Calculated properties

trirutile zinc tantalate / r²SCAN+rVV10 / calculated E_g: 3.4 eV; vs expt.: ZnTa2O6 (Pbcn): band gap = 4.36 eV
Ba3Er2P4S16 [Pbcn] / vdW-DF3-opt2 (remark: 4f levels left out) / calculated E_g: 2.2 eV
In4(P2S6)3 [P2_1/c], at the r2SCAN+rVV10 geometry / HSE06 / calculated E_g: 2.5 eV
orthorhombic LaGaO3 [Pnma], on the r2SCAN structure / G0W0@HSE06 / calculated E_g: 6.4 eV; vs expt.: band gap = 4.4 eV